First-principles data

When InTe-II (biaxially strained by -3% in the (111) plane) is calculated with CHGNet 0.3.0 (machine-learned potential), the energy relative to the unstrained cell is 1.010 meV/atom and the mean in-plane stress, positive in tension is -0.244 GPa.

We ran PBEsol on C40 CrSi2 [P6_222, no. 180] and found that its calculated smallest direct gap is 0.527 eV. Experimentally, CrSi2 (P6222) has a smallest direct gap of 0.67 eV (optical absorption).

When scandium gallium aluminum nitride (ScGaAl2N4) [P4mm, no. 99] is calculated with PBEsol, the lowest optical phonon at the zone centre (negative if imaginary) is 149.1 cm⁻¹.

We ran PBEsol on intermetallic CuAl3 [P4/mmm, no. 123] and found that its density of states within about 0.2 eV of the Fermi level is 0.294 states/eV per atom, its mean Fermi velocity is 10.33 10⁵ m/s, its shear modulus (Hill average) is 52.90 GPa, its Young's modulus (Hill average) is 134.6 GPa, its elastic constant C11 is 186.0 GPa and its elastic constant C12 is 63.12 GPa.

We ran PBE on TaZrC2 [P4/mmm] and found that its volume is 11.9 Å³ per atom.

We ran PET-OMat-S (machine-learned potential) on Ba2GeO4 [I4/mmm] and found that its volume is 15.5 Å³ per atom.

We ran PBEsol on clausthalite (PbSe) (biaxially strained by +0.75% in the (001) plane) and found that its lowest optical phonon at the zone centre (negative if imaginary) is 38.28 cm⁻¹, its mean lattice thermal conductivity at 300 K is 1.500 W/(m K), its lattice thermal conductivity across the c axis at 300 K is 1.419 W/(m K) and its mean lattice thermal conductivity at 300 K with a single isotope of each element is 1.506 W/(m K). Measurements on unstrained PbSe (Fm-3m) find a thermal conductivity of 1.7 W/(m K) (lattice part, approximate) and a thermal conductivity of 2 W/(m K) (300 K).

We ran r2SCAN on intermetallic RuIrAgCu [P3m1, no. 156] and found that its density of states within about 0.2 eV of the Fermi level is 0.740 states/eV per atom, its mean Fermi velocity is 4.841 10⁵ m/s, its Drude plasma energy (mean over directions) is 6.289 eV, its Drude plasma energy (in the basal plane) is 6.835 eV, its Drude plasma energy (along c) is 5.022 eV and its resistivity times mean free path, ρλ (mean over directions) is 7.303 10⁻¹⁶ Ω m².

We ran B3PW91 on alpha-GeTe [R3m, no. 160] (biaxially strained by +2.4% in the (0001) plane) and found that its calculated smallest direct gap is 1.331 eV.

We ran PET-OMAD-S (machine-learned potential) on indium gallium phosphide (In2GaP3) [I-4m2, no. 119] and found that its energy of formation is -0.25 eV per atom.

We ran MACE-MPA-0 (machine-learned potential) on anti-CdI2-type Ag2F (uniaxial [1-100] strain of +1%) and found that its volume is 15.4 Å³ per atom. In the lab, unstrained Ag2F (P-3m1) shows a volume of 14.56 Å³/atom (diffraction).

When TiWC [I-4m2] is calculated with PBEsol, the lowest optical phonon at the zone centre (negative if imaginary) is 120.5 cm⁻¹, the resistivity from phonons at 300 K (in the basal plane) is 43.52 μΩ cm, the resistivity from phonons at 300 K (along c) is 48.60 μΩ cm, the electron-phonon coupling constant λ is 0.388 and the electrons' mean free path at 300 K is 3.659 nm.

When B2NP [P-4m2, no. 115] is calculated with PBEsol, the transverse speed of sound in a polycrystal is 8.092 km/s and the elastic Debye temperature is 1296 K.

We ran PBEsol on rock-salt CaO [Fm-3m] (+1.6% uniaxial strain along [111], other dimensions held) and found that its hole mass (harmonic mean over directions) is 0.826 m_e, its energy relative to the unstrained cell is 2.097 meV/atom and its uniaxial stress, positive in tension is 3.449 GPa.

When BN [F-43m, no. 216] is calculated with rev-vdW-DF2, the bulk modulus is 375 GPa. Measurements on it find a bulk modulus of 400 GPa (zinc blende, Brillouin scattering).

When indium aluminum arsenide (InAl2As3) [I-4m2, no. 119] is calculated with PBEsol, the hole mass (harmonic mean over directions) is 0.157 m_e.

We ran revPBE on ordered AlSb0.75As0.25 [R3m, no. 160] (remark: doubtful: it includes the strain energy of another functional's geometry) and found that its energy of formation is -0.23 eV per atom.

We ran PBEsol on TlSe-type TlInS2 and found that its elastic Debye temperature is 175.6 K.

We ran PET-OMAD-S (machine-learned potential) on rhombohedral CdTiO3 and found that its shear modulus (Hill average) is 49.27 GPa, its Young's modulus (Hill average) is 134.2 GPa, its elastic constant C11 is 281.0 GPa, its elastic constant C12 is 152.7 GPa, its elastic constant C13 is 107.1 GPa and its elastic constant C33 is 204.6 GPa. As measured, CdTiO3 (perovskite, Pnma) has a shear modulus of 98 GPa (isotropic aggregate).

We ran PET-OMAD-S (machine-learned potential) on intermetallic Ta2RuAg [I4/mmm, no. 139] and found that its elastic constant C44 is 101.5 GPa and its Poisson's ratio (Hill average) is 0.406.

When AlBN2 [P-4m2, no. 115] (biaxially strained by -2% in the (110) plane) is calculated with PBEsol, the hole mass (harmonic mean over directions) is 0.696 m_e, the shear modulus (Hill average) is 181.2 GPa, the Young's modulus (Hill average) is 450.2 GPa, the energy relative to the unstrained cell is 9.696 meV/atom and the mean in-plane stress, positive in tension is -9.803 GPa.

We ran PBE+D3(BJ) on cubic SrCl2 (biaxially strained by -0.5% in the (110) plane) and found that its volume is 28.4 Å³ per atom. In experiments on unstrained SrCl2 (Fm-3m), the volume is 28.23 Å³/atom (diffraction).

We ran PBE on silver aluminum sulfide (AgAlS2) [P3m1, no. 156] (uniaxial [0001] strain of +1.5%) and found that its energy relative to the unstrained cell is 1.823 meV/atom and its uniaxial stress, positive in tension is 2.135 GPa.

When ordered Cd0.5Mg0.5Te [R3m, no. 160] is calculated with HSE06@PBE, the calculated smallest direct gap is 2.100 eV.